Computed values

Calculations on MnFe3 in R-3m, no. 166 with PBEsol yield a lattice constant a of 7.886 Å, a lattice constant c of 2.389 Å, a D_calc of 8.612 g/cm3, an average nearest-neighbor distance of 2.389 Å and an average distance between Fe and its 8 nearest neighbours of 2.406 Å.
Calculations on cubic CaZrO3 in Pm-3m with PBE yield a lattice constant a of 4.138 Å, a D_calc of 4.202 g/cm3, an average nearest-neighbor distance of 2.240 Å and an average distance between Ca and its 12 nearest neighbours of 2.926 Å. As measured, it has a = 4.02 Å (diffraction). As measured, CaZrO3 (perovskite type, Pnma) has a density of 4.621 g/cm³ (X-ray cell volume).